Simulation summary

| Crystal | Space group | Case | Functional | Remark | Result | observed |
|---|---|---|---|---|---|---|
| niningerite (MgS) | - | - | LDA | - | calculated width of the largest electronic gap close to EF 2.558 eV; calculated E_gap (HOMO-LUMO) 2.558 eV | - |
| OZn | F-43m | - | HSE06@PBE | - | calculated width of the largest electronic gap close to EF 2.350 eV; calculated E_gap (HOMO-LUMO) 2.350 eV | band gap = 3.27 eV (zinc blende) |
| Mg4SnSiO8 | F-43m | neutral Si-on-Mg antisite, 28-atom cell | B3LYP | doubtful: the moment doesn't fit the electron count, so bands are partly filled on this k-mesh | calculated width of the largest electronic gap close to EF 2.278 eV; calculated E_gap (HOMO-LUMO) 0.000 eV; cell spin magnetic moment 1.5 Bohr magnetons; largest atomic spin magnetic moment 0.314 Bohr magnetons | - |
| Al6As5P | Cm | Sb incorporated on the As sublattice (SbAs) (site 3 of 5), 1 in 10 | LDA | - | calculated width of the largest electronic gap close to EF 1.023 eV; calculated E_gap (HOMO-LUMO) 1.023 eV | - |
| S7SeSn4 | P1 | neutral Se-on-Sn antisite (SeSn) (site 4 of 4), 24-atom cell | HSE06@PBE | - | calculated width of the largest electronic gap close to EF 1.481 eV; calculated E_gap (HOMO-LUMO) 1.481 eV | - |
| O25P6Si5 | R-3 | neutral vacancy on the O sublattice (VO) (site 3 of 5), 36-atom cell | RPBE | - | calculated width of the largest electronic gap close to EF 5.423 eV; calculated E_gap (HOMO-LUMO) 5.423 eV | - |
| lithium niobite (LiNbO2) | - | P incorporated on the O sublattice (PO), 1 in 16 | r2SCAN | - | calculated width of the largest electronic gap close to EF 1.445 eV; calculated E_gap (HOMO-LUMO) 0.000 eV | - |
| GaN | Cmc21 | C incorporated on the N sublattice (CN), under +1.5% of biaxial strain in the (11-20) plane, 1 in 16 | PBEsol | - | calculated width of the largest electronic gap close to EF 1.486 eV; calculated E_gap (HOMO-LUMO) 0.000 eV | undoped GaN (P63mc): band gap = 3.36 eV (300 K, direct) |
| ClSe17Sn9 | R3m | - | PBE+D3 | - | calculated width of the largest electronic gap close to EF 0.718 eV; calculated E_gap (HOMO-LUMO) 0.000 eV | - |
| rutile HfO2 | - | - | HSE06@PBE | - | calculated width of the largest electronic gap close to EF 5.679 eV; calculated E_gap (HOMO-LUMO) 5.679 eV | HfO2 (phase not stated): band gap = 6.0 eV (gate oxide) |
| rutile O2Sn | P42/mnm | Si incorporated on the Sn sublattice (SiSn), 1 in 8 | PBE | - | calculated width of the largest electronic gap close to EF 0.799 eV; calculated E_gap (HOMO-LUMO) 0.799 eV | undoped O2Sn (P42/mnm): band gap = 3.5 eV (approximate) |
| BiI6La | - | neutral vacancy on the Bi sublattice (VBi) in a sheet, 32-atom cell | HSE06 | - | calculated width of the largest electronic gap close to EF 1.789 eV; calculated E_gap (HOMO-LUMO) 1.729 eV; cell spin magnetic moment 3 Bohr magnetons; largest atomic spin magnetic moment 0.334 Bohr magnetons | - |
| AlGa4InN6 | Cm | - | HSEsol | - | calculated width of the largest electronic gap close to EF 2.662 eV; calculated E_gap (HOMO-LUMO) 2.662 eV | - |
| GeSi5N8 | Pm | neutral Si vacancy (site 2 of 5), 28-atom cell | HSE06 | - | calculated width of the largest electronic gap close to EF 2.651 eV; calculated E_gap (HOMO-LUMO) 0.839 eV; largest atomic spin magnetic moment 0.633 Bohr magnetons | - |
| AlO3Y | R32 | - | HSE06@PBE | - | calculated width of the largest electronic gap close to EF 5.902 eV; calculated E_gap (HOMO-LUMO) 5.902 eV | - |
| LaO9P3 | C2221 | - | HSE06@PBE | - | calculated width of the largest electronic gap close to EF 7.668 eV; calculated E_gap (HOMO-LUMO) 7.668 eV | - |
| W2S2SeTe | P3m1 | - | HSE06@PBE | - | calculated width of the largest electronic gap close to EF 1.069 eV; calculated E_gap (HOMO-LUMO) 1.069 eV | - |
| AlGaInP3 | P3m1 | Zn incorporated on the Al sublattice (ZnAl), 1 in 4 | PBE+D4 | - | calculated width of the largest electronic gap close to EF 1.205 eV; calculated E_gap (HOMO-LUMO) 0.000 eV | - |
| MgZnSe2 | P63mc | Sb substituting for Mg, 25% Sb | HSE06 | doubtful: the moment doesn't fit the electron count, so bands are partly filled on this k-mesh | calculated width of the largest electronic gap close to EF 0.290 eV; calculated E_gap (HOMO-LUMO) 0.000 eV; cell spin magnetic moment 0.625 Bohr magnetons; largest atomic spin magnetic moment 0.148 Bohr magnetons | - |
| O5Ta2 | Cmmm | neutral vacancy on the Ta sublattice (VTa), 28-atom cell | PBE | doubtful: the moment doesn't fit the electron count, so bands are partly filled on this k-mesh | calculated width of the largest electronic gap close to EF 1.275 eV; calculated E_gap (HOMO-LUMO) 0.000 eV | O5Ta2 (phase not stated): band gap = 4.0 eV (n-type) |
| Sc3InN4 | Pmmm | - | HSE06 | - | calculated width of the largest electronic gap close to EF 1.735 eV; calculated E_gap (HOMO-LUMO) 1.735 eV | - |
| AlO3Sc | R3c | - | HSE06 | - | calculated width of the largest electronic gap close to EF 6.741 eV; calculated E_gap (HOMO-LUMO) 6.741 eV | - |
| HgIn4MgS8 | F-43m | Zn incorporated on the Hg sublattice (ZnHg), 1 in 4 | HSE06@PBE | - | calculated width of the largest electronic gap close to EF 1.966 eV; calculated E_gap (HOMO-LUMO) 1.966 eV | - |
| trigonal Br9Cs3Sb2 | P-3m1 | - | PBE+D3(BJ) | - | calculated width of the largest electronic gap close to EF 1.997 eV; calculated E_gap (HOMO-LUMO) 1.997 eV | optical gap = 2.52 eV (powder, absorption edge) |
| AsIn6P5 | C222 | - | PBEsol0 | - | calculated width of the largest electronic gap close to EF 1.773 eV; calculated E_gap (HOMO-LUMO) 1.773 eV | - |
| Ba2O4Sn | Pbam | Ga incorporated on the Sn sublattice (GaSn), 1 in 4 | r2SCAN | - | calculated width of the largest electronic gap close to EF 2.715 eV; calculated E_gap (HOMO-LUMO) 0.051 eV | - |
| Na2O4Se | Fddd | neutral interstitial Na (Na_i), 28-atom cell | HSEsol | doubtful | calculated width of the largest electronic gap close to EF 1.988 eV | - |
| Zr3SiO8 | Cmmm | neutral Zr vacancy (site 1 of 2), 24-atom cell | PBE | doubtful: the moment doesn't fit the electron count, so bands are partly filled on this k-mesh | calculated width of the largest electronic gap close to EF 2.843 eV; calculated E_gap (HOMO-LUMO) 0.000 eV | - |
| AlCu2GaO4 | P-3m1 | neutral vacancy on the Cu sublattice (VCu), 32-atom cell | PBEsol | - | calculated width of the largest electronic gap close to EF 1.748 eV; calculated E_gap (HOMO-LUMO) 0.000 eV | undoped CuAl0.5Ga0.5O2 (alloy, R-3m): band gap = 2.84 eV (optical absorption) |
| SnSiO4 | P-421m | neutral Sn-on-Si antisite, 24-atom cell | HSEsol | - | calculated width of the largest electronic gap close to EF 4.365 eV; calculated E_gap (HOMO-LUMO) 4.365 eV | - |
| Cd4S3Se3Zn2 | P3m1 | neutral interstitial Zn (Zn_i), 36-atom cell | PBE | - | calculated width of the largest electronic gap close to EF 0.318 eV; calculated E_gap (HOMO-LUMO) 0.318 eV | - |
| Ga2NbO8Sb | Cm | neutral vacancy on the Ga sublattice (VGa) (site 2 of 2), 36-atom cell | PBEsol | - | calculated width of the largest electronic gap close to EF 2.255 eV; calculated E_gap (HOMO-LUMO) 0.000 eV | - |